Calculated properties

At the r2SCAN-L level, Al substituting for Ga (site 6 of 8) in Ga8P7As in P3m1 (1 in 24) (remark: doubtful: it includes the strain energy of another functional's geometry) shows a substitution energy of -0.46 eV.
At the r²SCAN level, the (110) surface of LaY3In2 in Pmc21 (14.0 Å film) shows a density of states within about 0.2 eV of the Fermi level of 0.901 states/eV per atom.
According to PBEsol, a neutral In vacancy (site 1 of 5) in In5GaP2Sb4 in Cm (24-atom cell) (remark: doubtful: it relaxed to a cell whose proportions differ from the given one's by over 8%) has a density of states within about 0.4 eV of the Fermi level of 0.240 states/eV per atom.
According to PBEsol, NbNi2Al5 in No. 139 has a lowest optical phonon at the zone centre (negative if imaginary) of 148.7 cm⁻¹.
Measurements on Cs2Hg3Se4 (Ibam) find a band gap of 2.6 eV. At the GW (G₀W₀@PBE) level, Cs2Hg3Se4 in No. 12 shows a computed widest gap near the Fermi level of 1.946 eV and a computed gap between filled and empty levels of 1.946 eV.
According to r²SCAN, ZrAuGa in No. 62 has a lattice constant a of 6.765 Å, a lattice constant b of 4.050 Å, a lattice constant c of 7.895 Å, a density of 10.99 g/cm³, a mean distance to the nearest neighbour of 2.655 Å and a shortest distance between two atoms of 2.580 Å.
At the vdW-DF-cx level, SnGe3STe3 in No. 6 (remark: doubtful: it includes the strain energy of another functional's geometry) shows a formation energy of -0.18 eV/atom.
According to PET-OMat-S (machine-learned potential), Mg2Ga10B3N3P12 in No. 1 (dopants close together) (remark: doubtful: the cells may differ in a second way, such as a distortion that only some of them made, so their differences needn't come from the stated change) has an interaction energy of the pair (negative for attraction) of 1.717 eV.
According to r²SCAN, a chlorine-for-oxygen substitution (Cl_O) (site 4 of 4) in Ba3Sn2O7 in No. 65 (1 out of 14) has a lattice constant a of 4.156 Å, a lattice constant c of 4.135 Å, a mean distance from the doped site to its nearest neighbour of 3.371 Å and a change in volume per atom of 15.65 %.
At the PET-OMat-S (machine-learned potential) level, the Ti4NiGaN2(11-20) surface in No. 187 (7.4 Å thin film) shows a surface energy of 2.01 J/m2.
According to LDA, the Mg5Zn(110) surface in No. 123 (4.5 Å thin film) has a density of states within about 0.2 eV of the Fermi level of 0.662 states/eV per atom.
At the HSE06 level, Hf substituting for Co in L12 TaCo3 in Pm-3m (1 in 24) shows a substitution energy of 1.07 eV.
At the vdW-DF-cx level, a lead-for-aluminum substitution (Pb_Al) (next to 6 Al, 4 Cu and 4 Rh) in RhCu2Al3 in No. 123 (1 out of 12) shows a density of states within about 0.4 eV of the Fermi level of 0.349 states/eV per atom.
According to r²SCAN, Y2TaNbN4O2 in C2 has a bulk modulus of 204 GPa.
At the PET-MAD-S 1.6 (machine-learned potential) level, the Mo3Ru5(11-20) surface in No. 187 (5.5 Å thin film) shows a surface energy of 3.08 J/m2.
At the r²SCAN level, a neutral vacant platinum site (Va_Pt) (site 4 of 4) in Sc2MnPt9 in No. 123 (24-atom cell, chemical potentials of the pure elements) shows a formation energy of 1.59 eV.
At the PBEsol level, Pb substituting for Al (site 1 of 2) in D022 TiAl3 in I4/mmm (1 in 27) shows a density of states within about 0.4 eV of the Fermi level of 0.430 states/eV per atom.
According to r²SCAN, a neutral copper-on-hafnium antisite defect (Cu_Hf) (14-fold site) in Hf4CuZn3 in No. 123 (32-atom cell, chemical potentials of the pure elements) has a formation energy of 0.64 eV.
At the HSE06 level, the (11-20) surface of Cs2Y2S3Te in P3m1 (8.3 Å film) shows a surface energy of 0.40 J/m2.
At the r2SCAN+D3(BJ) level, a sheet of RhTeBr in C2/m (2 layers) shows an electron affinity of 4.43 eV.
According to PBEsol, the HfCu2(11-20) surface in No. 191 (8.4 Å thin film) has a computed band gap of 0.00 eV.
According to PBEsol, Ti substituting for Nb in Nb2GaC MAX phase in P63/mmc (1 in 16) has a density of states within about 0.4 eV of the Fermi level of 0.394 states/eV per atom.
In experiments on undoped BiNbO4 (P-1), the band gap is 3.36 eV (powder, diffuse reflectance). According to DD-r2SCANH, a gadolinium-for-bismuth substitution (Gd_Bi) (6-fold site) in BiNbO4 in No. 2 (1 out of 4) has a computed widest gap near the Fermi level of 4.065 eV, a computed gap between filled and empty levels of 4.065 eV, a net spin moment of the cell of 7 μB and a largest spin moment on one atom of 6.939 μB.
At the HSE06 level, Sr2Pd4Sn3As in P-4m2 shows a density of states within about 0.4 eV of the Fermi level of 0.417 states/eV per atom.
At the LDA level, the BiGaSe3(010) surface in No. 11 (7.8 Å thin film) (remark: doubtful: the cells may differ in a second way, such as a distortion that only some of them made, so their differences needn't come from the stated change) shows a computed smallest direct gap of 1.346 eV.
According to HSE12s+SOC, Sr2HfS4 in No. 55 has a mean electron effective mass of 0.56 m_e.
According to PET-OMat-S (machine-learned potential), a neutral vacant selenium site (Va_Se) (site 2 of 2) in Sc2Se3 in No. 15 (Se-rich environment, 30 atoms per supercell) has a formation energy of 3.27 eV.
At the LDA level, BaHfAs2 in R-3m (remark: doubtful: it includes the strain energy of another functional's geometry) shows a formation energy of -1.07 eV/atom.
According to r²SCAN, SrNi2Ge in No. 166 has a formation energy of -0.42 eV/atom.
At the r²SCAN level, a manganese-for-titanium substitution (Mn_Ti) (3-fold site) in Hf2Ti3N4 in No. 164 (1 out of 12) shows a substitution energy of 1.48 eV.
At the LDA level, the Mo2CoNi2Si4(10-10) surface in No. 164 (13.0 Å thin film) shows a density of states within about 0.2 eV of the Fermi level of 0.777 states/eV per atom.
According to PBEsol+DMFT, GeCr2VS6 in No. 146 has a largest lasting moment of a d shell in the paramagnet of 2.980 μB and a largest instantaneous moment of a d shell of 3.238 μB.